Compound  Space group  System  Theory  Remark  Result  measured
ordered Cd₀.₄Zn₀.₆Se  I-4m2, #119  +2.4% biaxial strain in the (001) plane  DFT (LDA)  -  calculated E_g (direct) 0.679 eV  -
AuAg₃O₆  P1, #1  -  DFT (r2SCAN)  -  lattice constant a 3.740 Å; b-axis lattice constant 5.546 Å; lattice constant c 6.715 Å; density ρ 8.050 g/cm^3; average distance from each atom to its closest neighbor 1.981 Å  -
C₅FeO₅  C2/c, #15  -  DD-r²SCANH  -  calculated energy band gap 6.83 eV  -
Cu₂NiCo₂  C2/m, #12  -  PET-OMat-S (machine-learned potential)  -  VRH shear modulus G 73.19 GPa; E_VRH 192.0 GPa; Poisson's ratio (Voigt–Reuss–Hill average) 0.311; polycrystalline longitudinal sound velocity 5.454 km s⁻¹; transverse wave speed c_T in a polycrystalline solid 2.854 km s⁻¹; Debye temperature Θ_D from the average sound velocity 424.5 K  -
AlMn₄C₂As  P-6m2, #187  spins ferromagnetic  DFT (r2SCAN)  -  mean atomic volume 11.4 Å³/atom  -
Ba2PrRuO6  P4/mmm  +3% uniaxial strain along [100]  HLE17  doubtful  mean density of states in a window of roughly ±0.2 eV centred on E_F 0.390 states/eV per atom; spin polarisation in the vicinity of the Fermi level -86.56 %; largest local spin magnetic moment μ_spin 2.038 μ_B  unstrained Ba2PrRuO6 (P21/c): ordered moment 2.2 μB (powder, for Pr, 7 K, neutron diffraction)
C₃Se₈  P-1, #2  -  rVV10  -  effective mass of electrons 1.48 mₑ  -
MnMoCaP₂  I-4m2, #119  -  DFT (PBEsol)  -  net magnetic moment μ 0.48 μ_B/atom  -
VNbO₅  Cc, #9  +3% uniaxial strain along [010]  PET-OMAD-S (machine-learned potential)  -  strain energy E_s 4.290 meV per atom; uniaxial tensile stress (negative in compression) 4.074 GPa  -
Zn₂CaAs₂  P4/nmm, #129  on the lattice of CaCu2As2  hybrid DFT (HSE06)  doubtful  mean density of states in a window of roughly ±0.2 eV centred on E_F 0.455 states/eV per atom  -
NbAu₃S₃Se  R3m, #160  -  PET-OMat-S (machine-learned potential)  without LO-TO splitting  highest Γ-point phonon frequency 366 cm^-1  -
L10 FePt  -  +0.8% biaxial strain in the (001) plane  PET-OMat-S (machine-learned potential)  not the ground state  strain energy E_s 1.976 meV per atom; average in-plane stress (tensile positive) 2.949 GPa  -